Formula & Space group & System & Method & Remark & Result & lab value \\
\hline
LiLuO2 & P3m1 & - & r²SCAN & - & crystal density 7.10 g/cc; energy relative to competing phases 59 meV atom⁻¹; atomization energy per atom 5.98 eV/atom & - \\
MnGaF5 & C2/c & - & r²SCAN+U+rVV10 & - & net magnetization 0.00 μ_B/atom & - \\
rock-salt VN & Fm-3m & no spin & r²SCAN & - & volume 8.6 Å3/atom & VN (Fm-3m): volume = 8.77 Å³/atom (diffraction) \\
Ca2NiRhO6 & P2_1/c & - & r²SCAN & - & computed bandgap 0.00 eV & - \\
Np3Ir2Ga9 & Immm & - & r²SCAN & - & volume 18.1 Å3/atom & - \\
delafossite LuAgO2 & R-3m & - & r²SCAN & - & volume 15.7 Å3/atom & - \\
Tl3CoCl5 & P222_1 & - & r²SCAN+U+rVV10 & - & net magnetization 0.00 μ_B/atom & - \\
BaCuScTe3 & Cmcm & - & HSEsol & - & E_f -1.39 eV/atom & - \\
CsMgAlF6 & Imma & - & GGA-PBE & - & computed bandgap 6.85 eV & - \\
LiCuTe & R-3m & - & HSE & - & computed minimum vertical gap between the valence and conduction bands 2.27 eV & - \\
Pd5InAs & P4/mmm & - & r²SCAN & - & crystal density 10.60 g/cc; energy relative to competing phases -46 meV atom⁻¹; atomization energy per atom 4.21 eV/atom; total density of states (TDOS) at E_F 0.15 per eV per atom & - \\
Rb2MoCl4 & I4/mmm & - & r²SCAN+rVV10 & - & net magnetization 0.00 μ_B/atom & - \\
Li2CdSb & Fm-3m & - & r²SCAN & - & crystal density 5.32 g/cc; atomization energy per atom 2.13 eV/atom; total density of states (TDOS) at E_F 0.24 per eV per atom & - \\
K3CuO2 & I4/mmm & - & HSE & - & computed minimum vertical gap between the valence and conduction bands 2.93 eV & - \\
PoTe & R3 & - & r²SCAN+rVV10 & - & net magnetization 0.00 μ_B/atom & - \\
PrOI & P4/nmm & - & r²SCAN+D4 & 4f levels left out & computed electronic band gap of an unsupported layer 4.24 eV & - \\
LiMg2Co5Ge2 & R-3m & - & r²SCAN & - & largest atomic magnetic moment 1.17 μ_B; magnetic polarization J 0.00 T; magnitude of the spin polarisation of the Fermi-level density of states 0.0 % & - \\
K5Na3Pt4As8 & Amm2 & - & r²SCAN+rVV10 & - & crystal density 6.29 g/cc; energy relative to competing phases 43 meV atom⁻¹; atomization energy per atom 3.41 eV/atom; total density of states (TDOS) at E_F 0.11 per eV per atom & - \\
BiGaO3 & Cm & - & r²SCAN+rVV10 & - & E_f -1.74 eV/atom & - \\
Mg2Zn5Te7 & I-4m2 & - & HSE & - & computed bandgap 2.39 eV & - \\
orthorhombic CuGeO3 & Pmma & - & r²SCAN & - & crystal density 5.03 g/cc; energy relative to competing phases 36 meV atom⁻¹; atomization energy per atom 4.62 eV/atom & density = 5.11 g/cm³ \\
LiBaBr3 & P21 & - & BEEF-vdW & - & volume 33.0 Å3/atom & - \\
MoBrCl2 & Cmcm & - & r²SCAN+U+rVV10 & - & net magnetization 0.00 μ_B/atom & - \\
Ti8O11 & P1 & - & r²SCAN+U & the magnetic order is undecided & net magnetization 0.00 μ_B/atom & - \\
LuHfFe3Ga & P-3m1 & - & r²SCAN & - & E_f -0.29 eV/atom & - \\
YRh3B2 & P6/mmm & - & GGA-PBE & - & E_f -0.72 eV/atom & - \\
K2GeTeO6 & R3 & - & r²SCAN & - & elastic shear modulus 43 GPa; elastic modulus 110 GPa & - \\
SCl4 & P-1 & - & r²SCAN+D4 & without LO-TO splitting & highest optical phonon frequency at Γ 454 cm-1 & - \\
TlBrO3 & R3m & - & HSE & - & computed bandgap 4.45 eV & - \\
Sr3ZnPtO6 & R-3c & - & r²SCAN & - & computed bandgap 3.09 eV & - \\
YCoGeH2 & P63/mmc & - & r²SCAN & - & crystal density 6.37 g/cc; energy relative to competing phases 11 meV atom⁻¹; atomization energy per atom 4.04 eV/atom; total density of states (TDOS) at E_F 0.53 per eV per atom & - \\
BaGeO3 & P2_12_12_1 & - & HSE & - & volume 17.2 Å3/atom & - \\